First-principles data

When orthorhombic La(CN2)F in Cmcm is calculated with HSE06 hybrid DFT, the volume per atom is 13 Å³/atom.
We ran r2SCAN meta-GGA on LiPt3Hg2H in P4/mmm and found that its volume per atom is 14 Å³/atom.
When tetragonal CdBe3Te4 in I-42m is calculated with vdW-DF3-opt2, the volume per atom is 25 Å³/atom.
We ran r2SCAN meta-GGA on monoclinic W3Al8 in C2/m and found that its volume per atom is 15 Å³/atom.
We ran GGA-PBE on tetragonal NaAlTe2 in I4/mcm and found that its volume per atom is 30 Å³/atom.
When LiAgSe in P4/nmm is calculated with r2SCAN meta-GGA, the volume per atom is 20 Å³/atom.
We ran r2SCAN meta-GGA on tetragonal CsRh2As2 in I4/mmm and found that its volume per atom is 24 Å³/atom.
When Mg2RuH6 in R-3 is calculated with r2SCAN meta-GGA, the volume per atom is 8 Å³/atom.
When CaAl2O(BO3)2 in R32 is calculated with r2SCAN+rVV10, the volume per atom is 13 Å³/atom.
When Si2O3F2 in Fdd2 is calculated with r2SCAN+rVV10, the volume per atom is 14 Å³/atom.
We ran r2SCAN meta-GGA on cubic YF3 in Pm-3m and found that its volume per atom is 21 Å³/atom. Experimentally, YF3 (Pnma) has a volume of 11.95 Å³/atom (diffraction).
We ran HSE06 hybrid DFT on hexagonal TeO2 in P6_2 and found that its volume per atom is 18 Å³/atom. Experiment gives TeO2 (P41212) a volume of 14.70 Å³/atom (diffraction).
When Li2SeO4·H2O in P1 is calculated with r2SCAN meta-GGA, the volume per atom is 11 Å³/atom. In experiments on Li2H2SeO5 (P21), the volume is 11.30 Å³/atom (293 K, diffraction).
We ran GGA-PBEsol on hexagonal Li2NiSi in P6_3/mmc and found that its volume per atom is 13 Å³/atom.
We ran r2SCAN meta-GGA on tetragonal Ti2NiH2 in I4/mmm and found that its volume per atom is 10 Å³/atom.
We ran r2SCAN meta-GGA on tetragonal Zr4CoGe in I422 and found that its volume per atom is 19 Å³/atom.